Simulation summary

At the r²SCAN level, TaNbMn2Fe2 [Imm2] (1 + 1 superlattice) shows a calculated band gap of 0.0 eV. According to HSEsol, monoclinic AgLi3H4S4 [P2] has a calculated band gap of 3.8 eV. At the PBEsol level, SrMgCoGa2 [P4/mmm] shows a calculated band gap of 0.0 eV. At the HSE06 level, HfCuGa [P63/mmc] shows a calculated band gap of 0.0 eV. According to PBE0, tetragonal Li2SrO2 [I4_1/amd] has a calculated band gap of 5.3 eV. According to r²SCAN, trigonal GaInFe4 [P-3m1] (2/2 superlattice) has a calculated band gap of 0.0 eV. According to HSE06, ZrTaV4 [Pmma] (2 + 2 superlattice) has a calculated band gap of 0.0 eV. According to r2SCAN+rVV10, an atomically thin sheet of iron(II) chloride (two stacked monolayers, same orientation, chlorine above deeper-lying chlorine) has a calculated band gap of 0.0 eV. At the vdW-DF level, trigonal Rh2HfAsP [P3m1] (1/1 superlattice) shows a calculated band gap of 0.0 eV. According to PBEsol, trigonal In2PdNiPt2Y2 [P3m1] (2/2 superlattice) has a calculated band gap of 0.0 eV. In experiments on CuInTe2 (chalcopyrite, I-42d), the band gap is 0.95 eV (298 K). At the HSE06 level, CuInTe2 [Pmn21] shows a calculated band gap of 0.3 eV. At the optPBE-vdW level, LuScMn2Ru2Ge4 [C222] shows a calculated band gap of 0.0 eV. At the HSE06+D3(BJ) level, an atomically thin sheet of tantalum diselenide (bilayer, one layer rotated by 180°, Se directly above Se) shows a calculated band gap of 0.0 eV. At the SG4 level, orthorhombic SnCaSrBaO [Pmmm] (3/3 superlattice) shows a calculated band gap of 0.0 eV. According to r²SCAN, tetragonal CdAt2 [I-42d] has a calculated band gap of 2.0 eV. According to LDA, tetragonal AuBaP [I-4m2] has a calculated band gap of 0.0 eV. According to PBEsol, orthorhombic GaAlCd4Mg2 [Amm2] (1/1 superlattice) has a calculated band gap of 0.0 eV. In experiments on Cu2GeSe3 (Cc), the band gap is 0.81 eV (300 K, optical absorption edge). According to HSE06, monoclinic copper germanium selenide [Cc] has a calculated band gap of 0.4 eV. In experiments on Fe3Al (Fm-3m), the band gap is 0 eV (metallic, no gap). At the HSE06 level, D03 triiron aluminide shows a calculated band gap of 0.0 eV. According to vdW-DF-cx, orthorhombic Ir2ZrSi [Cmcm] has a calculated band gap of 0.0 eV. According to PBEsol, tetragonal Ga2ZnCu4Mn [P4/mmm] has a calculated band gap of 0.0 eV. In the lab, TiS2 (C6 (CdI2 type), P-3m1) shows an optical gap of 0.7 eV (298 K, near-stoichiometric, slightly Ti-rich). According to HSE06, cubic TiS2 [Fd-3m] has a calculated band gap of 0.3 eV. According to HSE06, tetragonal La2SeSF2 [P4mm] (1/1 superlattice) has a calculated band gap of 2.1 eV. At the revTPSS level, orthorhombic GaAlPt2Rh [Cmmm] (1/1 superlattice) shows a calculated band gap of 0.0 eV.